DFT results

ZnCr$_3$O(PO$_4$)$_3$ in No. 11 / r2SCAN+U / net magnetic moment 0.15 μB per atom
Sr$_2$NiFeO$_6$ in No. 225 / r2SCAN+U / net magnetic moment 0.47 μB per atom [expt.: SrFe0.5Ni0.5O3 (alloy, Pm-3m): saturation moment per atom 0.36 μB (5 K, SQUID magnetometry)]
LaCeO$_2$Cl$_2$ in No. 99 / r2SCAN+U / net magnetic moment 0.17 μB per atom
MgInMoO$_4$ in No. 74 / r2SCAN+U / net magnetic moment 0.00 μB per atom
TaNb$_2$VSe$_8$ in No. 160 / r2SCAN+rVV10 / net magnetic moment 0.30 μB per atom
SrCdMn$_2$Cl$_8$ in No. 10 / r2SCAN+U+rVV10 / net magnetic moment 0.00 μB per atom
NiPt$_{12}$In$_3$ in No. 123 / r2SCAN meta-GGA / net magnetic moment 0.00 μB per atom
Ti$_2$NbIr in No. 40 / r2SCAN meta-GGA / net magnetic moment 0.00 μB per atom